First-principles data

Formula; Space group; System; Method; Cell volume per atom [A^3/atom]; experiment
Mn2Li14O9; P-3; -; r2SCAN+rVV10; 9.2; -
C16H11N3; P-1; at 1 gigapascals; rVV10; 8.9; C16H11N3 (P-1) at ambient pressure: volume 9.89 Å³/atom (293 K, diffraction)